Simulation summary

ZrSi<sub>2</sub> (zirconium disilicide) (Cmcm); r2SCAN; electron-phonon resistivity at 300 K 16.9 μΩ·cm [experiment: resistivity 35 μΩ cm]
Mo<sub>5</sub>Sc (C2/m), at 12 GPa; PBEsol; volume 15.1 Å³/atom
PbGe4SiN8 (R3m); GW (G₀W₀@r2SCAN); computed minimum direct band gap 2.049 eV
Ca<sub>2</sub>CdF<sub>2</sub>Se<sub>2</sub> (P-4m2); LDA; computed minimum direct band gap 2.119 eV
GeMoO<sub>8</sub>Y<sub>2</sub> (I-4); PBEsol; computed bandgap 2.49 eV
CaLa<sub>2</sub>O<sub>6</sub>Sn (R-3); PBEsol; incompressibility 104 GPa
AgO<sub>2</sub>Pd (Pmmm), +1% biaxial strain parallel to (001); HSE06 (remark: without LO-TO splitting); top zone-centre optical mode 562 cm⁻¹
O<sub>8</sub>SiSn<sub>3</sub> (Immm); PBEsol (remark: without LO-TO splitting); top zone-centre optical mode 797 cm⁻¹
BeCdS<sub>4</sub>Zn<sub>2</sub> (P3m1); HSE06; E<sub>f</sub> -0.90 eV atom⁻¹
Cr<sub>3</sub>V<sub>2</sub> (I4/mmm), +1% biaxial (110) strain at constant perpendicular cell length; LDA; computed bandgap 0.00 eV
GaI<sub>5</sub>Na<sub>4</sub> (I4/m); RS-DDH+SOC; computed bandgap 4.08 eV
AgAuO<sub>4</sub>Sr<sub>2</sub> (C2/m), -0.5% biaxial strain parallel to (100); PBEsol+D3(BJ); volume 14.8 Å³/atom
MgOY<sub>3</sub> (Pm-3m); r2SCAN; D(E) averaged from about 0.2 eV below to about 0.2 eV above E<sub>F</sub> 0.478 states/eV per atom; Hill-averaged shear modulus G<sub>H</sub> 53.05 GPa; Young's modulus E in the Hill approximation 128.4 GPa; elastic stiffness coefficient c<sub>11</sub> 132.2 GPa; elastic stiffness coefficient c<sub>12</sub> 44.85 GPa; elastic stiffness coefficient c<sub>44</sub> 60.42 GPa
HfZrO<sub>4</sub> (HZO) (I-4m2), +1.5% biaxial strain parallel to (001); r2SCAN (remark: without LO-TO splitting); top zone-centre optical mode 608 cm⁻¹
CuAgZnIn (F-43m); PBEsol (remark: doubtful); average v<sub>F</sub> 14.97 10⁵ m/s
Ta<sub>3</sub>N<sub>5</sub> (tantalum(V) nitride) (Cmcm); optB88-vdW; E<sub>f</sub> -1.44 eV atom⁻¹ [experiment: formation enthalpy -849.8 kJ/mol (powder, high-temperature oxide melt drop solution calorimetry)]
LaPdZn2 (R3m); HSE06; computed bandgap 0.00 eV
Al<sub>2</sub>Hf (Cmmm); optB86b-vdW; D(E) averaged from about 0.2 eV below to about 0.2 eV above E<sub>F</sub> 0.324 states/eV per atom
BaCl<sub>6</sub>RbSb (P312); HSE06; volume 38.4 Å³/atom
Ge<sub>2</sub>MgP<sub>4</sub>Zn (I-4); r2SCAN+SOC; E<sub>f</sub> -0.33 eV atom⁻¹
AlBBa<sub>2</sub>MgO<sub>6</sub> (R3m); PBEsol+D3(BJ) (remark: doubtful: it includes the strain energy of another functional's geometry); enthalpy of mixing ΔH<sub>mix</sub> from the R-3m end members Ba<sub>2</sub>MgB<sub>2</sub>O<sub>6</sub> and Ba<sub>2</sub>MgAl<sub>2</sub>O<sub>6</sub> 13.02 meV atom⁻¹
CdAlSiN3 (P21); HSE06; volume 11.3 Å³/atom
Cu<sub>2</sub>Eu<sub>2</sub>GeSi (P-6m2); r2SCAN; incompressibility 68 GPa
B<sub>2</sub>LaRu<sub>2</sub> (Fddd); optB88-vdW; volume 15.4 Å³/atom
CCr<sub>2</sub>P<sub>2</sub> (R-3m); rVV10; lowest zone-center optical phonon frequency (negative if imaginary) 128.6 cm⁻¹
Ba2ZnF6 (P-3m1), +1.5% uniaxial strain along [0001]; HISS; computed bandgap 9.40 eV
Y4Sb2S3 (P-3m1), on the lattice of Bi4Sb2S3; rVV10 (remark: without LO-TO splitting); top zone-centre optical mode 234 cm⁻¹
BiIn<sub>3</sub>O<sub>7</sub> (Cmcm); r2SCAN; highest Γ-point phonon frequency of the simulation cell 756.6 cm⁻¹
BeZnTe2 (P-4m2), +1.6% uniaxial strain along [110], other dimensions held; GLLB-SC; computed bandgap 2.56 eV
Ag<sub>2</sub>GeHgTe<sub>4</sub> (I-4), +1.5% biaxial (001) strain at constant perpendicular cell length; B1WC (remark: doubtful: the gap is so narrow that the bands may be crossed or inverted); computed minimum direct band gap 0.133 eV
CdMgSe<sub>3</sub>Zn (P2<sub>1</sub>); HLE16; relative permittivity ε<sub>r</sub> (electronic contribution, averaged over directions) 4.523; orientationally averaged refractive index in the long-wavelength limit 2.127
CoGaOsTi (F-43m); vdW-DF3-opt2; volume 13.2 Å³/atom